compound  space group  theory  theoretical energy gap [eV]  measured
Ba3SeO6  C2/m  HSEsol  4.77  -
Cs3AlO3  P21/c  r2SCAN0  4.86  -
MgZnSe₂  P4̄m2, tetragonal  G0W0 with spin-orbit coupling  3.39  -
barium tritelluride  P4̄2₁m, tetragonal  HSE06  1.52  -
realgar (tetraarsenic tetrasulfide)  -  TASK  2.21  band gap = 2.4 eV (single crystal, photoconductivity threshold)
Cu₂InAlS₄  I4̄, tetragonal  an optimally tuned hybrid with spin-orbit coupling  2.31  -
Sr₂In₂S₅  P3̄m1, trigonal  r2SCAN+rVV10  0.84  -
Sr₄GeN₄  C2/c, monoclinic  r2SCAN+rVV10  1.38  -
CsTlO₂  P6₃/mmc, hexagonal  GW (G₀W₀@r2SCAN)  2.17  -
Zn₄Ge₂O₇(O₃)  Imm2, orthorhombic  HSE06  3.62  -
Ag₃Al₄  R3̄m, rhombohedral  LDA  0.00  -
Cd3Nb6O11  P-3m1  DD-RSH-CAM with spin-orbit coupling  1.21  -
Zn₄Te₃S  Pmn2₁, orthorhombic  HSEsol  2.30  -
CdIn₄P₄Se  R3m, rhombohedral  HSE06  1.20  -
Be₂Si₂As₃P  C2, monoclinic  HSE06  1.60  -
La₂Be₂GeO₇  P4̄2₁m, tetragonal  HSE06  5.95  -